First-principles data

| crystal | symmetry | case | theory | remark | result | measured |
|---|---|---|---|---|---|---|
| CaMnRhP2 | I-4m2 | -0.5% uniaxial strain along [100] | MACE-MPA-0 (machine-learned potential) | - | strain energy 0.219 meV/atom; stress along the uniaxial loading direction (positive for tension) -0.895 GPa | - |
| LaRh2Li4 | I4/mmm | - | r2SCAN meta-GGA | - | crystal density 5.502 g cm⁻³; avg. NN distance r_NN 2.595 Å; cell parameter a 6.499 Å; lattice parameter c 5.322 Å; mean bond length between the Li site and its 9 nearest neighbours 2.710 Å | - |
| cubic CdS | F-43m, cubic | - | r2SCAN meta-GGA | - | mean atomic volume 25 A^3/atom | volume = 24.81 Å³/atom (diffraction) |
| Mn2As | P4/nmm | +1% uniaxial strain along [100] | r2SCAN meta-GGA | - | lattice parameter c 6.509 Å; crystal density 6.519 g cm⁻³; avg. NN distance r_NN 2.577 Å; shortest Mn–X distance (X in the first shell) 2.564 Å; longest Mn bond length in the first coordination shell 3.470 Å | unstrained Mn2As (tetragonal Cu2Sb-type, P4/nmm): a = 3.78, c = 6.28 Å |
| Ta2AlC MAX phase | P63/mmc, hexagonal | +1.2% (10-10) biaxial strain | SCAN+rVV10 | - | calculated E_g 0.0 eV | unstrained Ta2AlC (211 MAX phase, P63/mmc): band gap = 0 eV (a metal, no gap) |
| FePb2 | P42/mnm, tetragonal | - | HSE06 hybrid DFT | not the ground state; doubtful: the cell isn't fully relaxed | density of states N(E) averaged over approximately E_F ± 0.2 eV 0.464 states/eV per atom; spin polarisation in the vicinity of the Fermi level -29.68 %; maximum atom-resolved spin moment 3.264 μ_B | - |
| MnP-type NiSi | - | +2% uniaxial strain parallel to [100] | HSE12 | - | density of states N(E) averaged over approximately E_F ± 0.2 eV 0.221 states/eV per atom; strain energy 1.355 meV/atom; stress along the uniaxial loading direction (positive for tension) 1.517 GPa | - |
| L10 AuCu | - | +2% uniaxial strain parallel to [100] | r2SCAN meta-GGA | - | lattice parameter c 3.626 Å; crystal density 14.88 g cm⁻³; avg. NN distance r_NN 2.701 Å; shortest Au–X distance (X in the first shell) 2.701 Å; longest Au bond length in the first coordination shell 2.864 Å; mean ε_trans -0.968 % | unstrained AuCu (tetra-auricupride, P4/mmm): density = 15.03 g/cm³; unstrained AuCu (P4/mmm): a = 2.8, c = 3.67 Å (diffraction) |